Task: estimate the PBEsol result for Cl₆CuK₂Sb (space group Fm3̄m, cubic) (remark: without LO-TO splitting).
Answer: highest-frequency Γ mode without LO–TO splitting 286 cm-1

Task: estimate the PBE result for MgMnSe₂ (space group P3̄m1, trigonal) (remark: not the ground state; without LO-TO splitting).
Answer: highest-frequency Γ mode without LO–TO splitting 286 cm-1

Task: estimate the PBE result for silicon carbide (space group F4̄3m, cubic) (fixed GeC cell) (remark: without LO-TO splitting).
Answer: highest-frequency Γ mode without LO–TO splitting 654 cm-1
In experiments on unstrained SiC (3C (zinc blende), F-43m), the highest zone-centre phonon is 797.5 cm⁻¹ (292 K, FTIR reflectance).

Task: estimate the rigid-ion Morse (force field) result for BaO₉Sr₂Ti₃ (space group P3̄m1, trigonal) (remark: without LO-TO splitting).
Answer: highest-frequency Γ mode without LO–TO splitting 788 cm-1

Q: What does PBEsol give for barium tritelluride (space group P4̄2₁m, tetragonal) (uniaxially strained by +2.4% along [100], zero transverse strain) (remark: without LO-TO splitting)?
A: The highest-frequency Γ mode without LO–TO splitting is 143 cm-1.

Task: estimate the LDA result for Al₂NaZn₂ (space group I4/mmm, tetragonal) (remark: without LO-TO splitting).
Answer: highest-frequency Γ mode without LO–TO splitting 373 cm-1

Task: estimate the MACE-MPA-0 (machine-learned potential) result for AsOTa (space group P2₁/c, monoclinic) (remark: without LO-TO splitting).
Answer: highest-frequency Γ mode without LO–TO splitting 440 cm-1

Task: estimate the rigid-ion Morse (force field) result for CoMgO₆Ti₂ (space group R3, rhombohedral) (remark: without LO-TO splitting).
Answer: highest-frequency Γ mode without LO–TO splitting 793 cm-1

Q: What does r²SCAN+D3(BJ) give for silver bromide (space group Fm3̄m, cubic) (fixed AgCl cell) (remark: without LO-TO splitting)?
A: The highest-frequency Γ mode without LO–TO splitting is 134 cm-1.
Experimentally, unstrained AgBr (Fm-3m) has a highest zone-centre phonon of 85 cm⁻¹ (25 K, far-infrared reflection).

Task: estimate the PET-MAD-S 1.6 (machine-learned potential) result for wurtzite indium nitride (at 3 gigapascals) (remark: without LO-TO splitting).
Answer: highest-frequency Γ mode without LO–TO splitting 587 cm-1
In experiments on InN (F-43m), the highest zone-centre phonon is 457 cm⁻¹ (film, Raman scattering).

Task: estimate the PBE result for MgCdS2 (space group R-3m) (+1.5% biaxial strain in the (0001) plane, other dimensions held) (remark: without LO-TO splitting).
Answer: highest-frequency Γ mode without LO–TO splitting 262 cm-1

Task: estimate the PBE result for MoAlN2 (space group P4/mmm) (remark: without LO-TO splitting).
Answer: highest-frequency Γ mode without LO–TO splitting 518 cm-1

Task: estimate the PBE+D3(BJ) result for HfZrS4 (space group P-3m1) (+3% biaxial strain in the (0001) plane) (remark: without LO-TO splitting).
Answer: highest-frequency Γ mode without LO–TO splitting 322 cm-1

Q: What does PBE give for Si5C4Ge (space group I-4) (-0.5% biaxial strain in the (001) plane) (remark: without LO-TO splitting)?
A: The highest-frequency Γ mode without LO–TO splitting is 760 cm-1.

Q: What does PBEsol give for a 2D sheet of germanium selenide (remark: without LO-TO splitting)?
A: The highest-frequency Γ mode without LO–TO splitting is 239 cm-1.

Q: What does PBEsol give for tantalum pentoxide (space group Pbam, orthorhombic) (remark: without LO-TO splitting)?
A: The highest-frequency Γ mode without LO–TO splitting is 1012 cm-1.